First-principles data

revPBE run on C2TiW in P4/mmm, #123 finished: formation energy = -0.49 eV/atom
PET-OMAD-S (machine-learned potential) run on Ge2Sc2Te5 in P3m1, #156, 14% unlike-species pairs, P3m1 ordering (remark: doubtful: it includes the strain energy of another functional's geometry) finished: formation energy = -0.66 eV/atom
DFT (PBE) run on Ni6InAs in P4/mmm finished: formation energy = -0.14 eV/atom
PET-MAD-S 1.6 (machine-learned potential) run on stannite Cu2HgSiTe4 in I-42m, #121 finished: formation energy = -0.16 eV/atom
DFT (PBE) run on InBAlN3 in P21 finished: formation energy = -0.80 eV/atom
DFT (PBE) run on Al2O6ScY in I-42m, #121 (remark: doubtful: it includes the strain energy of another functional's geometry) finished: formation energy = -3.16 eV/atom
DFT (PBE) run on Fe2HfSbSn in I4mm, #107 (remark: not the ground state) finished: formation energy = 0.14 eV/atom
MACE-MPA-0 (machine-learned potential) run on Ag4CuNiSn2 in Pm, #6 finished: formation energy = 0.04 eV/atom
PBE+U run on B2GdOs in Pnma, #62 finished: formation energy = -0.48 eV/atom
SCAN run on MnFeSb in P-62m (remark: doubtful: it includes the strain energy of another functional's geometry) finished: formation energy = 0.11 eV/atom
r2SCAN meta-GGA run on beta-N4Si3 in P63/m, #176, initially P63/m (remark: doubtful: it includes the strain energy of another functional's geometry) finished: formation energy = -1.33 eV/atom; vs observed: formation enthalpy -828 kJ/mol (powder, 298.15 K, fluorine combustion calorimetry)
LAK run on AsBInP in Ima2, #46 (remark: doubtful: it includes the strain energy of another functional's geometry) finished: formation energy = 0.07 eV/atom
DFT-LDA run on S4SeTa2Te3W2, atomically thin sheet (remark: doubtful: it includes the strain energy of another functional's geometry) finished: formation energy = -0.65 eV/atom
SevenNet-l3i5 (machine-learned potential) run on S6SeZn7 in R3m, #160 finished: formation energy = -0.80 eV/atom
PBE+U run on Ba3FeO6Rh in R-3c, #167 finished: formation energy = -2.38 eV/atom
DFT (PBEsol) run on HfGeO4 in P4/nbm finished: formation energy = -2.66 eV/atom
DFT (PBE) run on N8V7W in P-3m1, #164 (remark: doubtful: it includes the strain energy of another functional's geometry) finished: formation energy = -1.03 eV/atom
vdW-DF run on MoReS4 in P-6m2 (remark: doubtful: it includes the strain energy of another functional's geometry) finished: formation energy = -0.64 eV/atom
PET-OMAD-S (machine-learned potential) run on PbSSeSn in R3m, #160 finished: formation energy = -0.49 eV/atom
revPBE+D3 run on Hg3SSeTe in P3m1 finished: formation energy = -0.25 eV/atom
DFT (PBE) run on Mg6SSe5 in P3m1 finished: formation energy = -1.28 eV/atom
SevenNet-0 (machine-learned potential) run on Au3O8Pb2Sb3 in R32, #155 finished: formation energy = -0.58 eV/atom
SevenNet-l3i5 (machine-learned potential) run on CdHf4Pt in C2/m, #12 (remark: doubtful: it relaxed to a cell whose proportions differ from the given one's by over 8%) finished: formation energy = -0.41 eV/atom
AM05 run on ordered Hf0.5Zr0.5N in P-3m1, #164 (remark: doubtful: it includes the strain energy of another functional's geometry) finished: formation energy = -1.50 eV/atom